PtPd5 (C2/m), (100) surface, 9.0 Å film
functional: DFT (PBEsol)
average DOS within approximately ±0.2 eV of the Fermi level: 2.093 states/eV per atom

Pb₄CdS₅ (I4/m, #87), (001) slab, 8.8 Å film
functional: r2SCAN meta-GGA
γ_surf: 0.27 J m⁻²

CuPtBiS3 (P212121), (001) surface, 18.7 Å film
functional: r2SCAN meta-GGA
electron affinity: 4.31 eV

Ni₂Zr₂Ge₃ (P2₁/m, #11), nickel-site gold (Au_{Ni}), 1 in 8
functional: PET-OMat-S (machine-learned potential)
substitution energy: 1.12 eV

FeRhSe2 (P-4m2), sheet, 2 layers
functional: rVV10
vacuum work function: 4.21 eV

KNaPtAs₂ (Cmcm, #63)
functional: HSE06 hybrid DFT
calculated bandgap: 1.10 eV

MgCo₂V₂O₈ (C2/m, #12), vanadium-site germanium (Ge_{V}), 1 in 4
functional: DFT (PBEsol)
substitution energy: 3.15 eV

Bi₄V₂O₁₁ (P-1, #2)
functional: HSE06 hybrid DFT
cell length a: 5.747 Å
b-axis lattice constant: 5.752 Å
lattice constant c: 8.268 Å

KNa₂P, thin film exposing the (110) face, about 8 Å thick (on the ordered crystal's own axes), with Ag for the outermost Na
functional: HSE06 hybrid DFT
vacuum work function: 3.29 eV

Au₂Al (Pnma, #62), (001) slab, 17.7 Å film
functional: HSEsol
average DOS within approximately ±0.2 eV of the Fermi level: 0.246 states/eV per atom

LiBaGaP₂ (C2/m, #12)
functional: HSE12
calculated minimum vertical band gap: 1.673 eV

HfAg, thin film exposing the (001) face, about 13 Å thick, with Ti for the outermost Hf
functional: DFT (PBEsol)
vacuum work function: 3.77 eV

NbMoS₂Se₂ (Pm, #6)
functional: GFN1-xTB (tight binding)
remark: doubtful: it relaxed to a cell whose proportions differ from the given one's by over 8%
average DOS within approximately ±0.4 eV of the Fermi level: 0.530 states/eV per atom

RbLiPbCl₆ (P312, #149)
functional: r2SCAN meta-GGA
remark: doubtful
hole effective mass m_h* harmonically averaged over directions: 6.837 mₑ

SrPO₃F (P2₁/c, #14)
functional: optB88-vdW
remark: doubtful: it includes the strain energy of another functional's geometry
ΔE_f: -3.00 eV/atom

α-HoSF, (100) slab, 3.7 Å film
functional: DFT (PBEsol)
magnetization M: 1.33 Bohr magnetons per atom

ZrS (P4/nmm, #129), zirconium-site tungsten (W_{Zr}), 1 in 16
functional: r2SCAN meta-GGA
average DOS within approximately ±0.4 eV of the Fermi level: 0.481 states/eV per atom

CsLuTe2 (P63/mmc)
functional: mBEEF
effective mass of electrons: 0.47 mₑ

CoCrP₂ (P2₁/m, #11), (001) slab, 11.6 Å film
functional: DFT (PBEsol)
γ_surf: 2.24 J m⁻²

Rh2Si (Pnma), Sn substituting for Si, 1 in 8
functional: SG4
remark: doubtful: it includes the strain energy of another functional's geometry
substitution energy: 1.75 eV

YCuO3 (Pbcm), S substituting for O (next to 2 Cu), 1 in 24
functional: optB88-vdW
remark: doubtful: it includes the strain energy of another functional's geometry
substitution energy: 2.26 eV

GaAl₂BAs₄ (Pmm2, #25)
functional: HSE06 hybrid DFT
calculated largest E_g near the Fermi energy: 1.383 eV
calculated energy separation between the highest filled and lowest empty states: 1.383 eV

CuBS₂ (I-42d, #122), boron-site antimony (Sb_{B}), 1 in 8
functional: r2SCAN+rVV10
calculated largest E_g near the Fermi energy: 1.070 eV
calculated energy separation between the highest filled and lowest empty states: 1.070 eV
experiment: undoped CuBS2 (I-42d): band gap 3.61 eV (powder, UV-Vis diffuse reflectance)

La₂Au (Pnma, #62), (001) slab, 9.4 Å film
functional: SG4
remark: doubtful: it includes the strain energy of another functional's geometry
γ_surf: 0.91 J m⁻²

Sc₄TiAs₅ (I4/m, #87)
functional: HSE06 hybrid DFT
remark: doubtful: it includes the strain energy of another functional's geometry
ΔE_f: -1.46 eV/atom

Mg₂Sn₅ (P4/mbm, #127), (100) slab, 5.2 Å film
functional: DFT (PBEsol)
remark: doubtful
average DOS within approximately ±0.2 eV of the Fermi level: 0.551 states/eV per atom

Ca₃Ti₅SbO₁₂ (P1, #1), far pair
functional: DFT (PBEsol)
average DOS within approximately ±0.4 eV of the Fermi level: 0.393 states/eV per atom
defect pairing energy (negative when pairing is favourable): -0.637 eV

MgZn₃S₂Te₂ (Pm, #6)
functional: DD-r2SCANH
calculated largest E_g near the Fermi energy: 2.082 eV
calculated energy separation between the highest filled and lowest empty states: 2.082 eV

Cd₃ZnSTe₃ (Amm2, #38), neutral zinc-on-cadmium antisite (Zn_{Cd}) (next to 1 S and 3 Te), 32-atom cell, from the pure elements
functional: DFT (PBEsol)
defect formation energy: -0.01 eV

Ag₅Cu₄ (I4/mmm, #139)
functional: DFT-LDA
average DOS within approximately ±0.2 eV of the Fermi level: 0.306 states/eV per atom

KN3 (R-3m)
functional: optB88-vdW
hole effective mass m_h* harmonically averaged over directions: 2.101 mₑ
elastic stiffness coefficient c11: 21.98 GPa
elastic stiffness coefficient c12: 13.66 GPa
elastic stiffness coefficient c13: 20.94 GPa
elastic stiffness coefficient c33: 62.30 GPa

Zr₃RuRh₂ (P-3m1, #164), (10-10) slab, 11.9 Å film
functional: DFT-LDA
vacuum work function: 3.94 eV